Simulation summary

We ran OFR2 on Al3 Ga1 N2 P2 (P3m1, No. 156) and found that its volume is 15 Å³/atom.
We ran LAK on WO3 (P-421m) (+0.5% biaxial strain in the (110) plane) (remark: doubtful) and found that its hole mass (harmonic mean over directions) is 1.680 m_e.
We ran DFT-PBEsol on BaTlO3 (Pm-3m) and found that its Poisson's ratio (Hill average) is 0.291, its longitudinal speed of sound in a polycrystal is 4.587 km/s, its transverse speed of sound in a polycrystal is 2.491 km/s and its elastic Debye temperature is 331.1 K.
When As1 Ga4 P1 Sb2 (Amm2, No. 38) (at 1 GPa) is calculated with hybrid DFT (HSE06), the lattice constant a is 4.115 Å, the lattice constant b is 8.229 Å, the lattice constant c is 11.67 Å, the density is 5.279 g/cm³, the mean distance to the nearest neighbour is 2.473 Å and the shortest distance from Ga to its first shell of neighbours is 2.414 Å.
When Bi2 Cu1 Li1 Se4 (P2/m, No. 10) is calculated with GW (G₀W₀@r2SCAN), the computed smallest direct gap is 1.039 eV.
Experimentally, O11 Sr1 Ta4 (P6322) has a volume of 13.05 Å³/atom (295 K, diffraction). We ran MACE-MPA-0 (machine-learned potential) on O11 Sr1 Ta4 (P6322, No. 182) and found that its volume is 13 Å³/atom.
When S2 Si1 Sn1 Y4 (I-4m2, No. 119) is calculated with DFT (LDA), the density of states within about 0.2 eV of the Fermi level is 0.255 states/eV per atom.
When Co4 Ni3 Pd2 Pt1 (P4mm, No. 99) is calculated with EAM (force field), the shear modulus (Hill average) is 59.58 GPa, the Young's modulus (Hill average) is 161.3 GPa, the elastic constant C11 is 279.1 GPa, the elastic constant C12 is 118.6 GPa, the elastic constant C13 is 166.9 GPa and the elastic constant C33 is 201.3 GPa.